Calculated properties

With PET-MAD-S 1.6+D3(BJ) (machine-learned potential), we obtain for a sheet of HfSSe (P3m1, no. 156) (4 layers thick) an energy of cleavage of 0.34 J m⁻². With LDA (VWN), we obtain for the Zr$_3$Cd(111) surface (Pm$\bar{3}$m, no. 221) (thickness t = 10.1 Å) (remark: doubtful: it includes the strain energy of another functional's geometry) a surface energy per unit area of 1.78 J m⁻². With PBE, we obtain for the ordered Zr$_{0.5}$Ti$_{0.5}$O$_2$(100) surface (Pmma, no. 51) (thickness t = 3.9 Å) a surface energy per unit area of 0.64 J m⁻². Calculations on the PtSn$_4$(110) surface (Ccce, no. 68) (thickness t = 8.4 Å) with PBEsol yield a vacuum work function of 4.22 eV. Measurements on PtSn4 (orthorhombic PtSn4, Ccce) find a work function of 4.7 eV (film, (010) face, photoemission secondary electron cut-off). Calculations on a sheet of InS (indium monosulfide) with r2SCAN yield an EA of 4.41 eV. Calculations on a neutral Li antisite on the Se site in Li$_3$PS$_2$Se$_2$ (P$\bar{4}$2$_1$m, no. 113) (calculated in a cell of 32 atoms) with LDA yield a calculated largest gap near E$_F$ of 0.912 eV and a calculated HOMO-LUMO gap of 0.000 eV. Calculations on neutral interstitial Sc in SrSc$_2$ZrO$_6$ (Pmc2$_1$, no. 26) (40 atoms per supercell, pure elements as reference) with r2SCAN+rVV10 (remark: doubtful: it includes the strain energy of another functional's geometry) yield a defect formation energy of 5.92 eV. With r2SCAN, we obtain for perovskite barium zirconium sulfide (Pnma, no. 62) (remark: doubtful) a harmonic average of the effective mass of holes over crystal directions of 0.406 m₀. Calculations on a (001) film of HfTa$_2$Ge$_2$Si$_4$ (thickness ≈ 13 Å, indices referred to the ordered cell, Ga substituted for the outermost Si) with PBEsol yield a vacuum work function of 4.16 eV. Calculations on a substitutional Ti impurity at the Cr site in Z phase (NbCrN) (site fraction 1/8) with PBE yield a ΔE$_{sub}$ of -0.48 eV. Calculations on Mn$_2$Co (Fmmm, no. 69) with PBEsol yield a unit-cell edge length a of 2.679 Å, a lattice parameter b of 3.958 Å, a length of lattice vector c of 12.00 Å, a ρ of 8.810 g cm⁻³, a mean nearest-neighbour (NN) spacing of 2.371 Å and a smallest interatomic separation of 2.362 Å. Calculations on the AuPdZn$_2$(110) surface (Fm$\bar{3}$m, no. 225) (thickness t = 6.6 Å) with PBE yield a surface energy per unit area of 0.90 J m⁻². With WC, we obtain for the (101) surface of TiSb2 (I4/mcm) (10.8 Å film) (remark: doubtful: it includes the strain energy of another functional's geometry) a surface energy per unit area of 1.09 J m⁻². With r2SCAN, we obtain for hcp yttrium a near-Fermi-level density of states (DOS, window half-width ≈ 0.2 eV) of 1.810 states/eV per atom. Calculations on Nb$_2$CoCuSn$_2$ (P3m1, no. 156) with r2SCAN yield a near-Fermi-level density of states (DOS, window half-width ≈ 0.2 eV) of 0.717 states/eV per atom. Calculations on the (100) surface plane of LiMnAsO$_4$ (lithium manganese arsenate) (I$\bar{4}$, no. 82) (thickness t = 7.5 Å) with PBE yield a surface energy per unit area of 0.51 J m⁻².